[SevenNet-0+D3(BJ) (machine-learned potential)] GaNbO4 in C2/m: V/N = 12.8 Å³ per atom [experiment: GaNbO4 (C2): volume 12.59 Å³/atom (diffraction)]
[HSE] Ti2In in Cmcm: V/N = 18.3 Å³ per atom
[PET-OMAD-S (machine-learned potential)] Ti3Mo5 in C2: V/N = 15.3 Å³ per atom
[BEEF-vdW] LaRhSi in P4/nmm: V/N = 21.3 Å³ per atom